[HSE] AgSbBr4 (P2/c): calculated band gap = 3.04 eV
[r2SCAN+rVV10] Ge₃SbTe₆ (P2₁/m, No. 11): density = 6.17 g/cm³, energy above competing phases = 97 meV/atom, cohesive energy = 2.98 eV/atom, states at Fermi level = 0.24 per eV per atom
[r²SCAN] titanium (P4₁32, No. 213), (520) face: surface energy = 1.97 J/m²; vs observed: Ti (phase not stated): mean surface energy = 1.69 J/m² (at the melting point)
[BEEF-vdW, on RPBE's structures] vanadium digermanide (P6₂22, No. 180), (11-21) face, slab: large: adsorption energy of OH by BEEF-vdW = -1.01 eV, adsorption energy of OOH by BEEF-vdW = 2.13 eV, adsorption energy of OH less that of OOH by BEEF-vdW = -3.137 eV
[r2SCAN+U] Sr₁₆Mn₇SnMo₈O₄₈ (P-1, No. 2): shear modulus = 63 GPa, Young's modulus = 164 GPa
[r²SCAN] CaPt5 (P6/mmm): shear modulus = 80 GPa, Young's modulus = 209 GPa
[r²SCAN] Tm₃Cu₄Ge₄ (Immm, No. 71): volume = 16.9 Å³ per atom; vs observed: volume = 17.05 Å³/atom (diffraction)
[the study of a defect (r2SCAN, along one configuration coordinate)] Cu2ZnSiSe2S2 (C2), Mo on Cu's site: width of the defect's emission band at half its height, at 300 K = 0.30 eV, defect's Huang-Rhys factor = 10.4